DFT-LDA gives Eu2STe [P4/mmm] a density of electronic states g(E) within roughly 0.2 eV on either side of the Fermi level of 0.714 states/eV per atom, a Fermi-surface average of v_F of 1.324 10⁵ m/s, a spin polarization P close to the Fermi level of 81.40 % and a maximum local spin moment of 6.790 Bohr magnetons.
DFT (PBE) predicts that TiCu₂Co [P4mm] (remark: doubtful) has a density of electronic states g(E) within roughly 0.2 eV on either side of the Fermi level of 0.565 states/eV per atom.
PW91 predicts that a (110)-oriented NbTaC₂ surface [P4/mmm] (4.4 Å slab) (remark: doubtful) has a density of electronic states g(E) within roughly 0.2 eV on either side of the Fermi level of 0.380 states/eV per atom.
DFT-LDA gives MoW₃ [Cmmm] a density of electronic states g(E) within roughly 0.2 eV on either side of the Fermi level of 0.514 states/eV per atom.
MS2 predicts that a (001)-oriented C54 TiSi₂ surface (8.5 Å slab) has a density of electronic states g(E) within roughly 0.2 eV on either side of the Fermi level of 0.717 states/eV per atom.
r²SCAN+rVV10 predicts that a sheet of VPt2Se6 [C2/m] (1 layer) (remark: doubtful: the cell's symmetry or starting geometry may have kept it from a lower structure) has a density of electronic states g(E) within roughly 0.2 eV on either side of the Fermi level of 0.364 states/eV per atom, a spin polarization P close to the Fermi level of 61.73 % and a maximum local spin moment of 1.398 Bohr magnetons.
WC gives the (110) surface of Cu [Fm-3m] (8.8 Å film) (remark: doubtful) a density of electronic states g(E) within roughly 0.2 eV on either side of the Fermi level of 0.315 states/eV per atom.
r²SCAN+D3(BJ) gives CuAl [C2/m] a density of electronic states g(E) within roughly 0.2 eV on either side of the Fermi level of 0.331 states/eV per atom.
DFT (PBEsol) predicts that a (110)-oriented Al₂NiRu surface [P4/mmm] (6.3 Å slab) has a density of electronic states g(E) within roughly 0.2 eV on either side of the Fermi level of 0.490 states/eV per atom.
Experimentally, Fe2B (I4/mcm) has an ordered moment of 1.9 μB (tetragonal CuAl2-type, for Fe). DFT (r2SCAN) predicts that Fe₂B [I4/mcm] has a density of electronic states g(E) within roughly 0.2 eV on either side of the Fermi level of 0.484 states/eV per atom, a spin polarization P close to the Fermi level of -36.16 % and a maximum local spin moment of 2.325 Bohr magnetons.
DFT-LDA gives a (112̄0)-oriented CuRh surface [P6̄m2] (8.0 Å slab) a density of electronic states g(E) within roughly 0.2 eV on either side of the Fermi level of 1.362 states/eV per atom and a maximum local spin moment of 0.000 Bohr magnetons.
DFT (PBEsol) predicts that a (100)-oriented GaSb surface [I4̄m2] (10.9 Å slab) has a density of electronic states g(E) within roughly 0.2 eV on either side of the Fermi level of 0.430 states/eV per atom.